Computed values

As measured, MnNiSb (F-43m) has an ordered moment of 3.85 μB (half-Heusler, for Mn, spin moment only, XMCD sum rules) and an ordered moment of 0.19 μB (for Ni, at 15 K, by polarised neutron scattering). r2SCAN0 predicts that half-Heusler MnNiSb in F4̄3m has a site-resolved spin magnetic moment of Mn of 4.25 μ_B and a site-resolved spin magnetic moment of Ni of 0.04 μ_B.
In experiments on ErBiW2O9 (Pnma), the volume is 13.79 Å³/atom (293 K, diffraction). r2SCAN meta-GGA gives ErBiW₂O₉ in Pnma an atomic volume of 13.6 Å³/atom.
r2SCAN, corrected for spin-orbit coupling gives thallium gallium telluride in I4/mcm a calculated smallest valence-to-conduction band separation at the same k-point of 0.68 eV.
As measured, SiC (F-43m) has a refractive index of 2.63 (3C (β), at 671 nm, approximate). As measured, SiC (6-layer polytype, P63mc) has a size of the birefringence of 0.043 (at 589 nm, Thibault's sodium-light value). r2SCAN with independent particles and G0W0's gap, at 589 nm gives beta-silicon carbide (structure from r2SCAN relaxation) a n of 2.50 and a linear birefringence of 0.000.
Experiment gives GaP (F-43m) a formation enthalpy of -103 kJ/mol (from red phosphorus, at 298 K, by solution calorimetry in liquid tin). r2SCANh predicts that zinc-blende GaP in F-43m has an enthalpy of formation of -0.55 eV per atom.
In experiments on HfV2 (Fd-3m), the bulk modulus is 117 GPa (sound velocity). GGA-PBEsol gives cubic Laves phase HfV₂ a bulk modulus B_0 of 156 GPa.
RPBE gives iridium(III) sulfide in Pbcn an atomic volume of 16.3 Å³/atom.
In the lab, CdCr2S4 (Fd-3m) shows a static permittivity of 9.66 (spinel, 79 K). PBE+D3 predicts that spinel cadmium chromium sulfide (remark: D3 may have made this false) has a static k value of 13.2.
r2SCAN0 gives CsGdCdSe₃ in Cmcm a site-resolved spin magnetic moment of Gd of 7.04 μ_B.
LAK predicts that ThRh3 in Pm-3m has a magnetization M of 0.00 μB per atom.
As measured, TlSe (I4/mcm) has a band gap of 0.73 eV (tetragonal, single crystal, indirect, optical absorption). B3LYP predicts that tetragonal TlSe in I4/mcm has a calculated band gap of 1.60 eV.
As measured, MnCO3 (R-3c) has a = 4.777, c = 15.664 Å (rhodochrosite). GGA-PBE predicts that rhodochrosite (MnCO3) in R-3c has a cell parameter a of 4.810 Å and a unit-cell parameter c of 15.847 Å.
SCAN gives Ag3CuS2 in I41/amd an enthalpy of formation of -0.10 eV per atom.
MS2 gives Nb₂CAs MAX phase in P6₃/mmc (remark: the same as without the splitting, since it is a metal in MS2) a maximum Gamma-point phonon wavenumber with the LO-TO correction of 625 cm^-1.
SCAN gives CsCl-type ZrIr a magnetization M of 0.00 μB per atom.
BEEF-vdW predicts that chalcopyrite manganese germanium diphosphide (remark: in its own antiferromagnetic order) has a magnetization M of 0.00 μB per atom.